[PET-OMat-S (machine-learned potential)] MnFe3 (space group Pmm2): lowest optical phonon at the zone centre (negative if imaginary) = 159.6 cm⁻¹
[MACE-MPA-0 (machine-learned potential)] LuInGa2O6 (space group P-3m1): energy of formation = -2.4 eV per atom
[GGA-PBE] Mg5Se2Te3 (space group C2/m), +2.25% shear deformation between [100] and [010]: lowest optical phonon at the zone centre (negative if imaginary) = 39.70 cm⁻¹
[r2SCAN meta-GGA] AgCu2Al6 (space group P2/m): volume = 17 Å³ per atom
[GGA-PBEsol] rocksalt SrSe (space group Fm-3m) (remark: without LO-TO splitting): top optical phonon = 137 cm⁻¹ [observed: zone-centre TO phonon = 141 cm⁻¹]
[GGA-PBE] Ta2NS (space group Amm2): density of states within about 0.4 eV of the Fermi level = 0.456 states/eV per atom
[DFT-LDA] NdZnSbO (space group P4/nmm), (001) in-plane biaxial strain of -1.5%: lattice constant a = 3.991 Å, lattice constant c = 9.488 Å, density = 7.635 g/cm³, mean distance to the nearest neighbour = 2.476 Å, shortest distance from O to its first shell of neighbours = 2.285 Å, longest distance from O to its first shell of neighbours = 2.285 Å [observed: unstrained NdZnSbO (P4/nmm): a = 4.158, c = 9.45 Å (powder, 293 K, X-ray diffraction)]
[MACE-MPA-0+D3(BJ) (machine-learned potential)] TeI2 (space group P42/mnm): volume = 47 Å³ per atom
[GGA-PBEsol] BeS2 (space group Cccm): volume = 21 Å³ per atom
[r2SCAN+rVV10] HfGeTi2O8 (space group Pmm2): volume = 11 Å³ per atom
[GGA-PBEsol] antiperovskite ZnCo3C: net moment = 0.2 μB per atom
[RPBE] LaAgZn (space group P-6m2), +2% uniaxial strain along [11-20]: density of states within about 0.2 eV of the Fermi level = 0.783 states/eV per atom, energy relative to the unstrained cell = 1.588 meV/atom, uniaxial stress, positive in tension = 1.176 GPa
[PBEsol+D3(BJ)] normal spinel Mg2SnO4: volume = 11 Å³ per atom
[GGA-PBE] MnSnSe3 (space group R3): volume = 25 Å³ per atom
[GW (G₀W₀@PBE)] SnO2 (space group P63mc): computed band gap = 2.8 eV [observed: SnO2 (phase not stated): band gap = 3.6 eV (bulk, approximate)]
[PBE+D3(BJ)] LiBO2 (space group P3m1): computed smallest direct gap = 4.002 eV [observed: LiBO2 (P21/c): optical gap = 7.56 eV (vacuum-UV transmission cutoff)]